DFT results

Formula, Space group, Case, Functional, Formation energy per atom [eV/atom], expt.
CsYZnSe3, Cmcm, no spin, r2SCAN+rVV10, -1.67, -
Bi1 Cd1 I1 O2, "Amm2, No. 38", -, HSE06+D3, -1.04, -
Fe1 Ge3 La1, "I4mm, No. 107", -, r²SCAN, -0.45, -
Cl3 Sc1, "R-3, No. 148", -, optB86b-vdW, -2.36, formation enthalpy -2.332 eV/atom (298 K)
vacancy-ordered double perovskite Cs2HfBr6, -, -, r2SCAN+rVV10, -1.93, formation enthalpy -1793 kJ/mol (298 K)
Li2 O5 Si2, "Pbcn, No. 60", -, r²SCAN, -2.83, "Li2 O5 Si2 (Ccc2): formation enthalpy -2560 kJ/mol (powder, 298.15 K, hydrofluoric acid solution calorimetry)"
Ni1 Th2, "I4/mcm, No. 140", -, PBE, -0.27, -
Pt1 Sr1, "P63/mmc, No. 194", -, r²SCAN, -0.91, -
Ni2 Si3 Y1, "I4/mmm, No. 139", -, r²SCAN, -0.71, -
CeAc2O4S, R-3m, -, r2SCAN+U, -3.52, -
Ag1 Sn1 Y1, "P63mc, No. 186", -, r²SCAN, -0.67, -
B1 O4 Pa1, "I41/amd, No. 141", -, r²SCAN, -3.29, -
ordered Mg0.5Zn0.5O, "P4/mmm, No. 123", -, r2SCAN+rVV10, -2.31, -
CsBaBi, P4/nmm, -, r2SCAN+rVV10, -0.89, -
Mn5Si3-type Y5Si3, -, -, r²SCAN, -0.78, -
Ba1 N2 V1, "P4/nmm, No. 129", -, r²SCAN, -1.16, -